{"formula": "HfZrTiN3", "sg": "P3m1", "xc": "WC", "N(E) within ~0.2 eV of EF [states/eV per atom]": 0.338}
{"formula": "TaNbCo4", "sg": "P-6m2", "xc": "PBE", "net magnetization [Bohr magnetons per atom]": 0.21}
{"formula": "tetragonal SZO", "sg": "I4/mcm", "case": "-2% uniaxial strain along [110]", "xc": "MACE-MPA-0 (machine-learned potential)", "strain energy per atom [meV atom⁻¹]": 4.159, "uniaxial stress (tension positive) [GPa]": -4.665}
{"formula": "hexagonal Be1 La2 Sb2 Te1", "sg": "P-6m2", "xc": "LDA", "calculated lowest direct bandgap [eV]": 0.847}
{"formula": "tetragonal copper indium oxide", "sg": "P4mm", "case": "at 2 GPa", "xc": "PBE", "remark": "doubtful", "d_max from O to its first coordination shell [angstrom]": 2.288}
{"formula": "rhombohedral ordered Si0.5Ge0.4Sn0.1", "sg": "R3m", "case": "at 4 GPa", "xc": "LDA", "calculated E_gap [eV]": 0.00}
{"formula": "monoclinic C1 O1 S1 Si2", "sg": "Cc", "case": "-2.4% uniaxial strain along [010], other dimensions held", "xc": "SevenNet-l3i5+D3(BJ) (machine-learned potential)", "strain energy per atom [meV atom⁻¹]": 1.808, "uniaxial stress (tension positive) [GPa]": -1.531}
{"formula": "rhombohedral bismuth ferrite", "case": "+2.4% biaxial strain in the (0001) plane, other dimensions held", "xc": "PBEsol", "remark": "doubtful", "hole conductivity effective mass (directional harmonic mean) [m0]": 3.613, "strain energy per atom [meV atom⁻¹]": 13.85}
{"formula": "cinnabar-type mercury telluride", "xc": "r2SCAN", "compression modulus [GPa]": 13, "measured": "HgTe (F-43m): bulk modulus = 47.59 GPa"}
{"formula": "Li2AuAgSn2", "sg": "P-6m2", "case": "+2% biaxial strain in the (0001) plane", "xc": "PET-OMAD-S (machine-learned potential)", "strain energy per atom [meV atom⁻¹]": 7.288, "average in-plane stress (tensile positive) [GPa]": 2.900}
{"formula": "Re2Mo2S3Te5", "sg": "Pm", "xc": "PBE+D3(BJ)", "V/N [Å^3/atom]": 21.9}
{"formula": "B2 potassium chloride", "sg": "Pm-3m", "xc": "PET-MAD-S 1.6 (machine-learned potential)", "V/N [Å^3/atom]": 26.8, "measured": "KCl (Fm-3m): volume = 31.08 Å³/atom (298 K, diffraction)"}
{"formula": "trigonal Mg2 O3 Zn1", "sg": "P-3m1", "xc": "LDA (VWN)", "me* [m0]": 0.31}
{"formula": "Li2HfWO6", "sg": "R3", "xc": "vdW-DF-cx", "formation enthalpy [eV per atom]": -2.78}
{"formula": "Pb2SeTe", "sg": "Pm", "case": "-3% biaxial strain in the (010) plane", "xc": "PBE", "calculated lowest direct bandgap [eV]": 0.425, "measured": "unstrained PbSe0.5Te0.5 (alloy, Fm-3m): band gap = 0.3 eV (300 K, optical gap)"}
{"formula": "orthorhombic Ge3 Pb1 Si2", "sg": "C222_1", "xc": "rSCAN", "remark": "doubtful: it includes the strain energy of another functional's geometry", "formation enthalpy [eV per atom]": 0.14}
{"formula": "trigonal Al1 N1 O4", "sg": "P3_221", "xc": "SevenNet-l3i5+D3(BJ) (machine-learned potential)", "GH [GPa]": 36.67, "Young's modulus (Voigt–Reuss–Hill average) [GPa]": 94.36, "elastic constant C11 [GPa]": 101.1, "elastic constant C12 [GPa]": 49.55, "elastic constant C13 [GPa]": 52.00, "elastic constant C33 [GPa]": 173.2}
{"formula": "B31 nickel monosilicide", "case": "-1.2% uniaxial strain along [001]", "xc": "GFN1-xTB (tight binding)", "remark": "doubtful: it relaxed to a cell whose proportions differ from the given one's by over 8%; without LO-TO splitting", "ω_max(Γ) [cm⁻¹]": 289, "measured": "NiSi (Pnma): highest zone-centre phonon = 398 cm⁻¹ (film, Raman scattering at room temperature)"}
{"formula": "rhombohedral Ag4 S3", "sg": "R-3m", "xc": "PBEsol", "density ρ [g cm⁻³]": 6.970, "average nearest-neighbor distance [angstrom]": 2.574, "unit-cell parameter a [angstrom]": 3.877, "cell parameter along the c axis [angstrom]": 28.97, "d_avg (S site to first-shell neighbours) [angstrom]": 2.632}
{"formula": "indium monotelluride", "case": "sheet, -2% biaxial strain in its plane", "xc": "PET-OMat-S (machine-learned potential)", "lowest zone-centre optic mode frequency (negative when imaginary) [cm⁻¹]": 27.62}
{"formula": "orthorhombic B4 Co1 Fe1 Ni2", "sg": "Pmm2", "case": "Pmm2 order with 40% unlike pairs", "xc": "MACE-MPA-0 (machine-learned potential)", "V/N [Å^3/atom]": 7.9}
{"formula": "orthorhombic Ir1 Mo1 O5", "sg": "Amm2", "case": "-1.5% biaxial strain in the (001) plane", "xc": "PBE", "unit-cell parameter a [angstrom]": 3.727, "lattice constant b [angstrom]": 3.885, "cell parameter along the c axis [angstrom]": 12.55, "density ρ [g cm⁻³]": 6.727, "average nearest-neighbor distance [angstrom]": 1.879, "shortest O–neighbor distance in the first coordination shell [angstrom]": 1.784}
{"formula": "Ca2ZrTiO6", "sg": "Pmm2", "case": "on the lattice of Pb2ZrTiO6", "xc": "PBE", "remark": "without LO-TO splitting", "ω_max(Γ) [cm⁻¹]": 716}
{"formula": "S4 Sn1 V1", "case": "sheet, +2% uniaxial strain in its plane, at right angles to a shortest lattice vector, other dimensions held", "xc": "PBE", "work function φ [eV]": 5.96}
{"formula": "Ti2Nb2CN3", "sg": "Pmmm", "xc": "optB88-vdW", "N(E) within ~0.2 eV of EF [states/eV per atom]": 0.405}
{"formula": "orthorhombic niobium(V) oxide", "sg": "Pmm2", "case": "+3% biaxial strain in the (001) plane", "xc": "PET-MAD-S 1.6 (machine-learned potential)", "V/N [Å^3/atom]": 12.9, "measured": "unstrained Nb2O5 (C2/c): volume = 11.91 Å³/atom (diffraction)"}
{"formula": "orthorhombic ordered PbZr0.5Hf0.5O3", "sg": "Pmm2", "xc": "PBEsol", "V/N [Å^3/atom]": 14.2}
{"formula": "MoAl5", "sg": "P6322", "case": "-2% uniaxial strain along [0001]", "xc": "PBEsol", "N(E) within ~0.4 eV of EF [states/eV per atom]": 0.201, "strain energy per atom [meV atom⁻¹]": 5.050, "uniaxial stress (tension positive) [GPa]": -5.427}
{"formula": "K2Pb2CS", "sg": "P3m1", "xc": "LDA", "formation enthalpy [eV per atom]": 0.20}
{"formula": "Sr2CaF6", "sg": "Immm", "case": "at 5 GPa", "xc": "HSE06", "calculated lowest direct bandgap [eV]": 9.601}
{"formula": "hexagonal ordered Ge0.5Si0.5O2", "sg": "P6_3mc", "xc": "PBE0+D3(BJ)-ATM", "calculated lowest direct bandgap [eV]": 7.071}
{"formula": "trigonal As2 Ga2 In1 P1", "sg": "P3m1", "xc": "WC", "formation enthalpy [eV per atom]": -0.29}